HfSn3O8 (space group P-4m2) was studied in PBEsol, where its heat of formation equals -2.1 eV/atom.

Within PBEsol, Sc2InGaN4 (space group P2_1/m) (-0.8% biaxial strain in the (001) plane) is found to have a strain energy Es of 2.039 meV atom⁻¹ and an average in-plane stress (tensile positive) of -3.730 GPa.

Ga2TiO5 (space group C2/c) was studied in PBE (remark: doubtful), where its mh* (harmonic average over directions) equals 1.113 m_0.

Within PBEsol, Ru4Cu3Al3 (space group C2/m) (+3% biaxial strain in the (001) plane) is found to have an atomic volume of 13 A^3/atom.

W3MoS2Se6 (space group Pm) (+1.5% uniaxial strain along [010]) was studied in HSE06@PBE, where its computed lowest direct bandgap equals 1.623 eV.

Within MACE-MPA-0 (machine-learned potential), AlW3 (space group Fm-3m) is found to have an atomic volume of 16 A^3/atom.

LaHgAl3 (space group I4mm) was studied in AM05 (remark: doubtful), where its electronic density of states near the Fermi level (within about 0.2 eV) equals 0.378 states/eV per atom.

Within PBE, tetragonal ZnF2 is found to have an atomic volume of 12 A^3/atom. Experiment gives ZnF2 (P42/mnm) a volume of 11.55 Å³/atom (diffraction).

Within PBE+D3(BJ), Fe2P-type BaCl2 is found to have a length of lattice vector a of 8.046 Å, a c of 4.618 Å, a calculated density of 4.007 g/cm^3, an average distance from each atom to its closest neighbor of 3.134 Å and a minimum distance from Ba to any other atom of 3.038 Å. In experiments on BaCl2 (P-62m), a = 8.113, c = 4.675 Å (hexagonal). In experiments on BaCl2 (α, monoclinic), the density is 3.856 g/cm³ (297 K).

Within rVV10, ordered W0.25Mo0.75O3 (space group Pm) (+1.5% biaxial strain in the (001) plane, other dimensions held) is found to have a CBM effective mass of 1.15 m_0.

Te3MoO12 (space group P4/m) was studied in r2SCAN, where its computed energy gap equals 1.1 eV.

Rb2LiLuCl6 (space group R-3m) was studied in r2SCAN, where its heat of formation equals -2.4 eV/atom.

Ru2Ni2SiGe3 (space group Pm) was studied in PBEsol, where its calculated density equals 8.700 g/cm^3, its average distance from each atom to its closest neighbor equals 2.370 Å, its length of lattice vector a equals 5.682 Å, its lattice constant b equals 3.095 Å, its c equals 6.138 Å and its lattice parameter β (conventional cell) equals 90.35 °.

rhombohedral BiAlO3 (space group R3c) (-3% biaxial strain in the (0001) plane, other dimensions held) was studied in PBEsol, where its mh* (harmonic average over directions) equals 1.639 m_0 and its average in-plane stress (tensile positive) equals -14.84 GPa.

Within PBE, ordered Al0.5Ga0.5N (space group R-3m) is found to have an elastic stiffness c33 of 559.0 GPa, an elastic stiffness c44 of 132.9 GPa, a Poisson's ratio νH in the Hill approximation of 0.214, a longitudinal acoustic velocity (polycrystalline average) of 8.874 km s⁻¹, an isotropic aggregate VS of 5.353 km s⁻¹ and a Debye characteristic temperature from elastic data of 844.3 K.

Within PBEsol+D3(BJ), Cd3SiO5 (space group P4/nmm) is found to have a computed lowest direct bandgap of 0.863 eV.

Within optB88-vdW, PbHgSe2 (space group P-6m2) (at 0.5 GPa) is found to have an atomic volume of 35 A^3/atom.

Within PBE, rutile GeO2 (at 5 GPa) is found to have a softest optical mode frequency at q = 0 (negative if unstable) of 142.0 cm⁻¹.

Within PBEsol, K3BiCl6 (space group Fm-3m) is found to have an atomic volume of 35 A^3/atom.

Within LDA, cubic diamond (C) is found to have a CBM effective mass of 0.40 m_0. In experiments on C (Fd-3m), the electron mass is 0.386 m_e (diamond, single crystal, conductivity, time-resolved cyclotron resonance).

W2TiGeSi5 (space group I4mm) (+1% biaxial strain in the (001) plane) was studied in PET-MAD-S 1.6 (machine-learned potential), where its strain energy Es equals 3.283 meV atom⁻¹ and its average in-plane stress (tensile positive) equals 3.694 GPa.

Within WC, LaTaO4 (space group Cmmm) is found to have an atomic volume of 15 A^3/atom. Experimentally, LaTaO4 (Cmc21) has a volume of 13.70 Å³/atom (diffraction).

Within PBEsol, ThCN (space group C2/m) (-1% biaxial strain in the (100) plane) is found to have a strain energy Es of 1.026 meV atom⁻¹ and an average in-plane stress (tensile positive) of -1.022 GPa.

Within PET-OMat-S (machine-learned potential), TiCrC2 (space group P4/mmm) is found to have a heat of formation of -0.3 eV/atom.